LDA gives a 2D sheet of Bi2Sb2SeSTe4 (space group Cm, no. 8) (3 layers) (remark: doubtful) an electron affinity of 5.8 eV.
HSE06@PBE gives the (100) surface of KMgAs (space group P4/nmm) (11.4 Å film) an electron affinity of 2.6 eV.
r²SCAN gives a (11-20)-oriented CaCuP surface (space group P63/mmc, no. 194) (6.1 Å film) an electron affinity of 3.5 eV.
r2SCAN+D3(BJ) predicts that a 2D sheet of ZrSeTe (space group P3m1, no. 156) (2 layers) has an electron affinity of 5.0 eV.
rSCAN predicts that a (11-20)-oriented Ga2NAs surface (space group P3m1, no. 156) (7.3 Å film) has an electron affinity of 4.5 eV.
HSE06@PBE predicts that a (10-10)-oriented wurtzite BN surface (6.6 Å film) has an electron affinity of 1.0 eV. Experiment gives BN (cubic, F-43m) an electron affinity of -0.3 eV.
PBE predicts that the (100) surface of MgZn4O5 (space group I-4) (3.6 Å film) has an electron affinity of 4.7 eV. When Zn0.8Mg0.2O (P63mc) is measured, the electron affinity is 3.7 eV (film, UPS and UV-vis Tauc gap).
PBE gives a (11-20)-oriented InAlO3 surface (space group R3c, no. 161) (5.2 Å film) an electron affinity of 4.8 eV.
LDA predicts that a 2D sheet of ordered WSe1.5S0.5 (space group Cm, no. 8) (2 layers) (remark: doubtful) has an electron affinity of 4.4 eV.
r2SCAN+D4 gives a 2D sheet of CdCl2 (space group R-3m, no. 166) (1 layer) an electron affinity of 3.7 eV.
r²SCAN gives a 2D sheet of W3SeS5 (remark: doubtful) an electron affinity of 3.6 eV.
HSE06 gives a (010)-oriented Ag2ZnSnO4 surface (space group C2/m, no. 12) (8.0 Å film) (remark: doubtful: the step to a band edge, which was taken from another method's bands, may not hold here) an electron affinity of 5.0 eV.
PBEsol predicts that a (11-20)-oriented SrZn2Sb2 surface (space group P-3m1, no. 164) (4.6 Å film) has an electron affinity of 3.1 eV.
PBE predicts that a (010)-oriented Al3PAsSb surface (space group Cm, no. 8) (8.2 Å film) has an electron affinity of 4.1 eV.
PBEsol predicts that the (11-20) surface of Tl3AsSe3 (space group R3m) (4.9 Å film) has an electron affinity of 2.9 eV.
r²SCAN gives a (0001)-oriented Te-I surface (6.0 Å film) an electron affinity of 5.5 eV. In the lab, Te (P3121) shows an electron affinity of 4.6 eV.
r2SCAN+D3(BJ) predicts that a (110)-oriented LaSO surface (space group Cmce, no. 64) (5.4 Å film) has an electron affinity of 1.7 eV.
vdW-DF-cx predicts that a 2D sheet of GeTe has an electron affinity of 3.5 eV.
HSE03 gives a sheet of GeSSe (space group P3m1) (2 layers) an electron affinity of 5.9 eV.
PW91 predicts that a 2D sheet of ZrSnS4 (space group P2/m, no. 10) (1 layer) has an electron affinity of 6.4 eV.
PBEsol gives a (0001)-oriented A-type Sc2O3 surface (16.7 Å film) an electron affinity of 3.3 eV.
r²SCAN predicts that a 2D sheet of Zr4N4Cl3Br (remark: doubtful) has an electron affinity of 4.6 eV.
r²SCAN gives a (010)-oriented Ta2O5 surface (space group Cmmm, no. 65) (13.1 Å film) an electron affinity of 4.6 eV. As measured, Ta2O5 (phase not stated) has an electron affinity of 3.3 eV.
PBEsol gives a (0001)-oriented ilmenite LiNbO3 surface (9.5 Å film) an electron affinity of 2.7 eV. When LiNbO3 (R3c) is measured, the electron affinity is 1.5 eV.